Simulation summary

formula, space group, measured, method, volume [Å³ per atom]
trigonal RbCdPuBr₆, P3̄1c, -, r²SCAN+rVV10, 37.1
Ra(HF2)2, Fddd, -, r2SCAN, 16.0
tetragonal Cu₂CrTe₄, I4̄2m, -, r²SCAN+rVV10, 26.3
orthorhombic SrCrF₅, P2₁2₁2₁, -, r²SCAN+U, 13.2
orthorhombic Mg₇InGa₅, Imm2, -, r2SCAN, 20.4
orthorhombic K₈Sb₂Se, Immm, -, r²SCAN+rVV10, 37.7
orthorhombic Ba₂HgF₆, Immm, -, r2SCAN, 17.8
triclinic CsAg₂RuBr₈, P1̄, -, r²SCAN+rVV10, 29.4
orthorhombic SrLaPd₂In₄, Amm2, -, r2SCAN, 24.2
tetragonal Sc₂SbN, P4/nmm, -, r2SCAN, 18.7
tetragonal TiTaRhAu, P4mm, -, r2SCAN, 16.3
orthorhombic Ba₅Ga₂Se₈, Cmce, -, r²SCAN+rVV10, 29.9
monoclinic Ni₈PdPt₆, C2/m, -, r2SCAN, 13.0
tetragonal ZrNbMo, I4mm, -, r2SCAN, 18.6
RbYPuCl6, P-31c, -, r²SCAN+U, 35.1
monoclinic Rb₃ThPu₂Te₆, C2/m, -, r²SCAN+rVV10, 39.0
monoclinic Ca₂ZnIrO₆, C2/m, -, r2SCAN, 11.6
Au4Ga3Sb3, P3m1, -, r2SCAN, 22.1
monoclinic CsTiP₂O₇, P2₁/c, "volume 14.48 Å³/atom (153 K, diffraction)", r²SCAN+U, 14.7
tetragonal CePaAsN₂, I4mm, -, r2SCAN, 18.1
La2YSnN, P4/mmm, -, r²SCAN+rVV10, 25.0
tetragonal V₄MoRh₅, P4/mmm, -, r2SCAN, 13.7
monoclinic Li₂Ca₅F₁₂, C2/m, -, r2SCAN, 13.1
rhombohedral Ba₂Ca(BO₃)₂, R3̄m, Ba2Ca(BO3)2 (C2/m): volume 13.76 Å³/atom (diffraction), r2SCAN, 13.8
orthorhombic YCuHfS₄, Imma, -, r2SCAN, 21.5
orthorhombic La₂PtCu, Amm2, -, r2SCAN, 25.3
orthorhombic Mg₂Ag₇Al₂, Imm2, -, r2SCAN, 17.4
monoclinic Sr₆CaY₂Cu₆Ga₃O₂₁, Cc, -, r2SCAN, 12.8
tetragonal Ba₂SrMg, P4mm, -, r2SCAN, 52.4
rhombohedral ZrAu₄Al₃, R3̄m, -, r2SCAN, 17.2
trigonal Na₂ThAs₂, P3̄m1, -, r²SCAN+rVV10, 26.1
tetragonal NbPdCu, I4mm, -, r2SCAN, 14.7